First-principles data

compound	symmetry	case	method	remark	top optical phonon [cm⁻¹]	lab value
InGa3N4	P-4m2	+2.4% (001) biaxial strain	GFN1-xTB (tight binding)	without LO-TO splitting	474	-
NbCoAl2	I-4m2	-	MACE-MPA-0 (machine-learned potential)	without LO-TO splitting	354	-
CuRh2P2I2	F-43m	-	MACE-MPA-0 (machine-learned potential)	without LO-TO splitting	305	-
Ce3Ga	Pm-3m	at 1.5 gigapascals	MACE-MPA-0 (machine-learned potential)	without LO-TO splitting	115	-
SnTa3CGe3	Cm	-	SevenNet-0 (machine-learned potential)	doubtful: it relaxed to a cell whose proportions differ from the given one's by over 8%; without LO-TO splitting	656	-
La2YLuO6	Pm	-	MACE-MPA-0 (machine-learned potential)	without LO-TO splitting	524	-
SnGeO4	Cmmm	-1.5% uniaxial strain parallel to [010]	PBE	without LO-TO splitting	764	-
MoRu2Al	Fm-3m	using the TaRu2Al cell parameters	MACE-MPA-0 (machine-learned potential)	without LO-TO splitting	273	-
BaAl2TiO6	R32	-	rigid-ion Morse (force field)	without LO-TO splitting	847	-
Al2PSb	R3m	+2.4% shear, axes [1-100] and [11-20]	PBE	without LO-TO splitting	405	-
GeSi7	Amm2	-	PBEsol	without LO-TO splitting	500	-
MoTe2	-	nanosheet	PW91	without LO-TO splitting	284	-
wurtzite AlN	-	-0.8% (0001) biaxial strain	PBEsol+D3(BJ)	without LO-TO splitting	737	AlN (F-43m): highest zone-centre phonon = 646 cm⁻¹ (film, infrared spectroscopic ellipsometry)
TiAu2	I4/mmm	+1.6% (001) biaxial strain	r2SCAN	without LO-TO splitting	222	-
GaIn4P4As	R3m	-	GFN1-xTB (tight binding)	without LO-TO splitting	363	-
Mg3CdHg4O8	Pm	-	MACE-MPA-0 (machine-learned potential)	without LO-TO splitting	565	-